ZnRe2O8 (P-3m1): calculated and measured properties

Lattice constant a: calculated: r²SCAN+D3(BJ) 5.733 Å | lab: 5.731 Å (single crystal, 295 K, single-crystal X-ray diffraction)